First-principles data

| formula | symmetry | case | measured | theory | remark | result |
|---|---|---|---|---|---|---|
| SrTa2O6 | Pbam | - | SrTa2O6 (Pnma): volume = 13.12 Å³/atom (diffraction) | r2SCAN | - | volume 13.4 Å³ per atom |
| Hf14ZrWO32 | P1 | - | - | r2SCAN | - | density 9.88 g/cm³; energy above competing phases 24 meV/atom; cohesive energy 7.70 eV/atom |
| tetragonal BiGa24Nb7 | P4/mmm | - | - | r2SCAN | - | net moment 0.00 μB per atom |
| tetragonal TaTe4 (210) | P4/mcc | - | - | PBEsol | - | surface energy 0.22 J/m² |
| Zn3BeSe4 | P-43m | - | - | a calculation of effective masses (r2SCAN on HSE06's structure, without spin-orbit coupling) | - | density-of-states mass of the electrons 0.16 mₑ; density-of-states mass of the holes 2.55 mₑ; mean hole mass 0.76 mₑ; electrons' least distance to the next band, among the states near their edge 0.88 eV; electron mass in the lightest direction 0.17 mₑ; electron mass in the heaviest direction 0.17 mₑ |
| orthorhombic Y4O4S3 | Amm2 | - | - | r2SCAN | - | shear modulus 50 GPa; Young's modulus 128 GPa |
| monoclinic FeK2F5 (201) | C2/m | - | - | r2SCAN+U | - | surface energy 0.31 J/m² |
| beta-In2S3 | - | - | - | r2SCAN | - | binding energy of a hydrogen-like donor 18.0 meV; orbital radius of a hydrogen-like donor 31.7 Å; static permittivity that screens a point charge 12.6 |
| Mg16Ag24Ga8F | P2/m | no spin | - | r2SCAN | - | density 6.93 g/cm³; cohesive energy 2.63 eV/atom; states at Fermi level 0.237 per eV per atom |
| C | Fd-3m | Fe on C's site | - | the study of a defect (r2SCAN, against HSE06's band edges) | - | defect's formation energy in mid-gap, under the growth that favours it 6.42 eV |
| tetragonal Rh2HfGd | P4/mmm | - | - | r2SCAN | - | root-mean-square Fermi velocity 5.13 10⁵ m/s; plasma frequency along a 4.60 eV; plasma frequency along b 4.60 eV; plasma frequency along c 5.44 eV |
| Ti4TaAl3 | I4/mcm | (110) surface | - | r2SCAN | - | work function 4.31 eV |
| TiPt5Si | P4/mmm | - | - | r2SCAN | - | volume 15.2 Å³ per atom |
| hexagonal FeSc6Sb2 | P-62m | - | - | PBEsol | - | energy of formation -0.62 eV per atom |
| luzonite Ga0.75Al0.25As (310) | - | - | - | r2SCAN | - | surface energy 0.94 J/m² |
| Zr4CN3 | R-3m | (01-18) surface | - | learned potential, on a structure that it relaxed and DFT didn't | - | adsorption energy of CO by a learned potential, on a structure that it relaxed and DFT didn't -0.63 eV |
| orthorhombic AuTa5 (151) | Cmmm | - | - | PBEsol | - | surface energy 2.64 J/m² |
| tetragonal Al4IrCaSi2 (102) | P4/mmm | - | - | r2SCAN | - | surface energy 1.05 J/m² |
| orthorhombic Ta6BaO16 | Amm2 | - | - | DD-RSH-CAM with spin-orbit coupling | - | computed band gap 4.75 eV |
| trigonal Zn2CaN2 | P-3m1 | - | - | the study of doping limits (r2SCAN, against HSE06's band edges) | - | n-type doping limit below the conduction-band bottom 0.13 eV; p-type doping limit above the valence-band top 0.08 eV |
| orthorhombic SnCu2BaSe4 | Ama2 | - | band gap = 1.72 eV (powder) | HSE06+D3 | - | computed band gap 1.75 eV |
| Ga3VO6 | Ia-3 | - | - | r2SCAN+U | - | energy of formation -2.22 eV per atom |
| GaGeO3 | P-31m | Ga on Ge's site | - | the study of a defect (r2SCAN, along one configuration coordinate) | - | width of the defect's emission band at half its height, at 300 K 0.68 eV; defect's Huang-Rhys factor 15.9 |
| orthorhombic InPtMg (102) | Pnma | - | - | r2SCAN+rVV10 | perhaps lowered by a distortion | surface energy 1.14 J/m² |